LiSiB₆ (space group R3̄m, rhombohedral) was studied in r2SCAN meta-GGA, where its ρ_calc equals 2.39 g/cm^3, its formation energy ΔEcp relative to the most competing phases equals 110 meV per atom and its atomisation energy per atom equals 5.52 eV per atom.
Sr4Sb2O (space group I-42d) was studied in revTPSS, where its cell volume per atom equals 40.9 Å^3/atom.
Within PBEsol, harmonic, Nd₂Ir₂O₇ (space group Fd3̄m, cubic) is found to have a minimum PBEsol ω_opt at Γ (< 0 if imaginary) of 48 1/cm, a highest Γ-point phonon frequency without LO-TO splitting (PBEsol) of 645 1/cm, a min ωph(q) over cell-doubling q (PBEsol, < 0 if imaginary) of 46 1/cm, a most negative imaginary-mode wavenumber calculated with the PBEsol functional (0 if none) of 0 1/cm, a maximum lattice vibrational frequency at the PBEsol level of 645 1/cm and an average phonon frequency (PBEsol) of 343 1/cm. As measured, it has a highest zone-centre phonon of 619.4 cm⁻¹ (cubic pyrochlore, single crystal, Raman scattering).
Within HSE06 hybrid DFT, CuTa₂O₆ (space group P2₁/c, monoclinic) is found to have a maximum local magnetic moment of 0.78 μ_B, a saturation magnetisation μ_0M_s of 0.00 T and a magnetic energy difference ΔE = E_other − EFM (lowest-energy other order) of -2 meV per magnetic atom.